KGaAs2O7 (P-1): calculated and measured properties

Volume: measured: 13.77 Å³/atom (293 K, diffraction) | calculated: r2SCAN 13.86 Å³/atom
Density: measured: 4.065 g/cm³ (triclinic, calculated from X-ray cell) | calculated: r2SCAN 4.03 g/cm³